Simulation summary

In experiments on unstrained Ni0.75Pd0.25 (alloy, Fm-3m), the saturation moment per atom is 0.59 μB. DFT-PBE predicts that PdNi₃ (#65) (+1% uniaxial strain along [001]) has a net spin moment of 0.59 μB per atom.
DFT (LDA) gives HfGe₂SiO₈ (#35) an E_form of -2.65 eV atom⁻¹.
DFT-PBEsol gives LaAu (#63) (-1% biaxial strain in the (001) plane) a V/N of 26.4 A^3/atom.
DFT-PBE predicts that Ni₂HgSi (#123) has a θD from elastic constants of 278.7 K.
MACE-MPA-0+D3(BJ) (machine-learned potential) predicts that Pb₂ZrTiO₆ (lead zirconate titanate 50/50) (#107) has a V/N of 13.7 A^3/atom.
DFT-PBEsol predicts that Sr₂RuSnO₆ (#87) (+1.6% biaxial strain in the (001) plane) has an a of 5.676 Å, a cell length c of 8.030 Å, a density ρ of 6.303 g cm⁻³, a mean nearest-neighbour (NN) spacing of 2.115 Å, a minimum first-shell distance around Sn of 2.058 Å and a longest Sn–X distance (X = first-shell neighbor) of 2.075 Å.
PET-OMat-S (machine-learned potential) gives BeGeP2 (I-42d) (-1.5% uniaxial strain along [001]) a lowest optical phonon frequency at Γ (imaginary shown as negative) of 134.0 cm-1.
r2SCAN+rVV10 predicts that Al₆N₃PAs₂ (#8) (remark: doubtful: it includes the strain energy of another functional's geometry) has an E_form of -0.87 eV atom⁻¹.
PBE+D3(BJ) predicts that CuSnO₂ (#99) has a density of electronic states g(E) within roughly 0.2 eV on either side of the Fermi level of 0.378 states/eV per atom and an avg. Fermi velocity vF of 3.602 10⁵ m/s.
In experiments on unstrained CuAlS2 (I-42d), the hole mass is 1.1 m_e (single crystal, heavy holes, topmost valence band V1, from exciton translation mass 1.0-1.3, exciton reflectivity analysis). PW91 gives chalcopyrite copper aluminium disulphide (+4.5% uniaxial strain along [100]) a directional harmonic mean hole mass ⟨1/mh*⟩⁻¹ of 0.741 m_0.
DFT (LDA) predicts that MnVNP (#9) has a V/N of 10.5 A^3/atom.
In experiments on unstrained YPdBi (F-43m), the band gap is 0.1 eV (4.6 K, scanning tunnelling spectroscopy). HSE03 predicts that half-Heusler yttrium palladium bismuthide (#216) (+2% uniaxial strain along [110]) has a computed bandgap of 0.00 eV.
When unstrained MgAl2S4 (Pnma) is measured, the band gap is 4.33 eV (single crystal, 13 K, optical absorption). DFT-r2SCAN gives MgAl₂S₄ (magnesium thioaluminate) (#227) (+0.5% biaxial strain in the (001) plane) a computed bandgap of 2.95 eV.
SCAN gives PbSnSbCl (Amm2) (remark: doubtful: it includes the strain energy of another functional's geometry) an E_form of -0.27 eV atom⁻¹.
DFT-PBEsol predicts that FePtPd2 (F-43m) (on the lattice of FePtNi2) has a density of electronic states g(E) within roughly 0.2 eV on either side of the Fermi level of 0.856 states/eV per atom, an avg. Fermi velocity vF of 3.362 10⁵ m/s, a spin polarization near the Fermi level of -11.69 % and a maximum site-projected spin moment of 2.772 μB.
DFT (LDA) predicts that ZnSnO₂ (#74) has a computed bandgap of 1.39 eV.
In the lab, MnSnO3 (R-3) shows a = 5.359, c = 14.505 Å (diffraction). DFT-r2SCAN gives ilmenite-type manganese metastannate a density ρ of 6.101 g cm⁻³, a mean nearest-neighbour (NN) spacing of 2.062 Å, an a of 5.369 Å, a cell length c of 14.50 Å and a ⟨dNN⟩ (Sn site, 6-fold coordination) of 2.088 Å.
DFT-PBE predicts that FePd₆Au (#123) (+0.5% biaxial strain in the (110) plane) has an εzz (z normal to the (110) plane) of -0.445 %.
HSE06@PBE gives Hf2ZrSi3N8 (P1) a computed bandgap of 4.01 eV.
DFT (LDA) gives SnGeSi2O8 (Cmm2) (-1% uniaxial strain along [100]) a computed bandgap of 1.95 eV.
PBE+D3(BJ) predicts that HfSnS2Se2 (P3m1) (at 2 GPa) has a lowest optical phonon frequency at Γ (imaginary shown as negative) of 28.03 cm-1.
DFT-PBE gives an atomically thin sheet of Al₆Se₅S a conduction band minimum below the vacuum level of 3.86 eV.
In the lab, MgZnO2 (alloy, P63mc) shows a band gap of 4.5 eV (film). DFT (LDA) predicts that MgZnO₂ (#123) (+1.5% biaxial strain in the (001) plane) has a computed lowest direct band-gap energy E_dir of 2.685 eV.
In the lab, InAs (P63mc) shows a highest zone-centre phonon of 217.2 cm⁻¹ (nanostructure, 78 K, Raman scattering). DFT-PBE predicts that WZ indium monoarsenide (remark: without LO-TO splitting) has a highest optical phonon frequency at Γ of 201 cm-1.
In experiments on SnTe (Fm-3m), the volume is 31.45 Å³/atom (diffraction). DFT-PBE predicts that rock-salt SnTe (Fm-3m) has a V/N of 32.9 A^3/atom.
PET-OMAD-S (machine-learned potential) gives Cd₄S₂SeTe (#6) an E_form of -0.52 eV atom⁻¹.
DFT-PBEsol predicts that Li₄ZrTiSi₂O₁₀ (#99) (+2.4% biaxial strain in the (001) plane, other dimensions held) has a directional harmonic mean hole mass ⟨1/mh*⟩⁻¹ of 1.546 m_0, a ΔE vs. the undeformed cell of 10.89 meV per atom and an average in-plane stress (σxx + σyy)/2 (tensile > 0) of 6.721 GPa.
optB86b-vdW gives VSnS3Se (P3m1) a net spin moment of 0.18 μB per atom.
DFT-HSE06 gives MgSiNSb (#156) (+2% uniaxial strain along [0001], other dimensions held) a computed lowest direct band-gap energy E_dir of 0.695 eV.
DFT-PBE predicts that LiNaBr2 (P4/mmm) has a computed bandgap of 2.93 eV.
SevenNet-l3i5+D3(BJ) (machine-learned potential) predicts that InGaPSb (Pmm2) (-1.2% biaxial strain in the (100) plane) has a V/N of 26.5 A^3/atom.
RPBE gives Mg₂SiGeO₆ (#146) an electron effective mass of 0.40 m_0.